DFT results

[LDA] antiperovskite Ti3InC (remark: without LO-TO splitting): highest Γ-point phonon frequency = 677 1/cm
[GGA-PBE] antifluorite Li2S (Fm-3m) (remark: without LO-TO splitting): highest Γ-point phonon frequency = 374 1/cm; vs lab value: highest zone-centre phonon = 373 cm⁻¹ (powder, Raman spectroscopy)
[MACE-MPA-0 (machine-learned potential)] Ru2GeHf (P4/mmm, No. 123) (remark: without LO-TO splitting): highest Γ-point phonon frequency = 229 1/cm
[GGA-PBEsol] rhombohedral tetraaluminium tricarbide (R-3m, No. 166), -2.4% equibiaxial strain in (0001) (remark: without LO-TO splitting): highest Γ-point phonon frequency = 853 1/cm; vs lab value: unstrained Al4C3 (R-3m): highest zone-centre phonon = 864.4 cm⁻¹ (powder, Raman)
[PET-OMAD-S (machine-learned potential)] cubic dimagnesium stannide (remark: without LO-TO splitting): highest Γ-point phonon frequency = 211 1/cm; vs lab value: highest zone-centre phonon = 221 cm⁻¹ (antifluorite, ceramic, 300 K, Raman spectroscopy)
[EAM (force field)] ω-Zr (P6/mmm) (remark: without LO-TO splitting): highest Γ-point phonon frequency = 196 1/cm
[GGA-PBEsol] Ba2Si (Pnma) (remark: without LO-TO splitting): highest Γ-point phonon frequency = 216 1/cm
[GGA-PBE] cubic lithium iodide (remark: without LO-TO splitting): highest Γ-point phonon frequency = 118 1/cm; vs lab value: LiI (Fm-3m): highest zone-centre phonon = 144 cm⁻¹ (film, far-infrared transmission)
[GGA-PBEsol] rock-salt PbSe (Fm-3m) (remark: without LO-TO splitting): highest Γ-point phonon frequency = 50 1/cm; vs lab value: zone-centre TO phonon = 44 cm⁻¹ (300 K)
[LDA] CaCu5 (P6/mmm), on the lattice of SrCu5 (remark: without LO-TO splitting): highest Γ-point phonon frequency = 265 1/cm
[MACE-MPA-0 (machine-learned potential)] Ta2Mo2CN (I-4m2, No. 119) (remark: without LO-TO splitting): highest Γ-point phonon frequency = 454 1/cm
[PET-OMAD-S (machine-learned potential)] PbFCl-type BaFI (remark: without LO-TO splitting): highest Γ-point phonon frequency = 234 1/cm
[PET-OMAD-S (machine-learned potential)] zinc-blende boron monoarsenide (remark: without LO-TO splitting): highest Γ-point phonon frequency = 688 1/cm; vs lab value: highest zone-centre phonon = 698 cm⁻¹ (zinc blende, single crystal, 294 K, Raman spectroscopy)
[PBE+D3(BJ)] CsCl-type MgAg, +3% equibiaxial strain in (001) (remark: doubtful: the k-mesh, or the interpolation on it, may be too coarse; without LO-TO splitting): highest Γ-point phonon frequency = 208 1/cm
[MACE-MPA-0 (machine-learned potential)] RhIrAl2 (P4/mmm, No. 123) (remark: without LO-TO splitting): highest Γ-point phonon frequency = 387 1/cm
[GGA-PBEsol] stannic sulfide (I-42d, No. 122) (remark: without LO-TO splitting): highest Γ-point phonon frequency = 347 1/cm; vs lab value: SnS2 (P-3m1): highest zone-centre phonon = 339 cm⁻¹ (single crystal, room-temperature far-infrared reflectivity)
[GGA-PBEsol] AlBP2 (P-4m2), at 20 GPa (remark: without LO-TO splitting): highest Γ-point phonon frequency = 746 1/cm
[GGA-PBEsol] NiRuAl (P3m1, No. 156), in the unit cell of NiCuAl (remark: without LO-TO splitting): highest Γ-point phonon frequency = 409 1/cm
[GGA-PBEsol] ordered Al0.5Ga0.5P (P-4m2, No. 115) (remark: without LO-TO splitting): highest Γ-point phonon frequency = 434 1/cm
[PET-OMAD-S (machine-learned potential)] L12 ScGa3 (Pm-3m, No. 221), -1.5% equibiaxial strain in (111) (remark: without LO-TO splitting): highest Γ-point phonon frequency = 263 1/cm
[GGA-PBEsol] LiAlSi (F-43m) (remark: without LO-TO splitting): highest Γ-point phonon frequency = 372 1/cm
[GGA-PBEsol] rock-salt potassium hydride (remark: doubtful; without LO-TO splitting): highest Γ-point phonon frequency = 470 1/cm
[LAK] YAg2Sn (Fm-3m, No. 225) (remark: without LO-TO splitting): highest Γ-point phonon frequency = 148 1/cm
[PET-OMAD-S (machine-learned potential)] Lu (P63/mmc) (remark: without LO-TO splitting): highest Γ-point phonon frequency = 112 1/cm